Computed values

Crystal & Space group & Case & experiment & Theory & Remark & Result \\
\hline
MgTe & #136 & - & MgTe (P63mc): volume = 32.42 Å³/atom (diffraction) & PBEsol & - & volume 34.8 Å³ per atom \\
SrMgSe2 & R-3m & - & - & LDA & - & hole mass (harmonic mean over directions) 0.342 m_e \\
TiAg$_{2}$In & #10 & - & - & PBEsol & - & density 8.815 g/cm³; mean distance to the nearest neighbour 2.776 Å; lattice constant a 2.832 Å; lattice constant b 4.709 Å; lattice constant c 5.363 Å; β of the conventional cell 94.68 ° \\
NiIn$_{2}$ & #225 & - & - & BLYP & - & volume 21.5 Å³ per atom \\
Zr$_{4}$CN & #65 & (010) biaxial strain, ε$_{∥}$ = +2%, ε$_{⊥}$ = 0 & - & HSEsol & without LO-TO splitting & highest zone-center phonon frequency 601 cm⁻¹ \\
ScTlSnBr$_{6}$ & #149 & - & - & r2SCAN & - & formation energy -1.49 eV per atom \\
LiTlZrF$_{6}$ & #149 & (0001) biaxial strain, ε = +3% & - & PBEsol & - & static dielectric constant 10.9 \\
SrYAgTe$_{3}$ & #63 & - & - & PBEsol & - & transverse speed of sound in a polycrystal 1.474 km/s; elastic Debye temperature 159.6 K \\
Na$_{2}$RaSnSe$_{4}$ & #121 & - & - & PBEsol+SOC & doubtful & hole mass (harmonic mean over directions) 0.457 m_e \\
Ir$_{5}$Cd & #123 & - & - & MS2 & - & density of states within about 0.2 eV of the Fermi level 0.919 states/eV per atom \\
D022 VNi$_{3}$ & - & (001) biaxial strain, ε = -0.75% & - & r2SCAN & - & strain normal to the (001) plane 0.819 % \\
ordered Cs$_{2}$Si$_{0.5}$Ge$_{0.5}$S$_{3}$ & #8 & P = 4 GPa & - & PBEsol & - & lowest optical phonon at the zone centre (negative if imaginary) 20.61 cm⁻¹ \\
Cs$_{2}$SnCl$_{5}$I & #107 & at the lattice parameters of Cs$_{2}$GeCl$_{5}$I & - & r2SCAN & without LO-TO splitting & highest zone-center phonon frequency 298 cm⁻¹ \\
SiO$_{2}$ & #4 & - & SiO2 (P42/mnm): optical gap = 8.75 eV (single crystal, 290 K, optical absorption threshold) & HSE06 & - & theoretical smallest direct gap 7.428 eV \\
rock-salt TaO & - & - & volume = 10.81 Å³/atom (diffraction) & MACE-MPA-0 (machine-learned potential) & - & volume 11.1 Å³ per atom \\
Sc3AlN4 & Cmmm & - & - & r2SCAN & - & density 4.245 g/cm³; mean distance to the nearest neighbour 2.175 Å; lattice constant a 6.203 Å; lattice constant b 8.834 Å; lattice constant c 3.111 Å; mean distance from the Al site to its 6 nearest neighbours 2.150 Å \\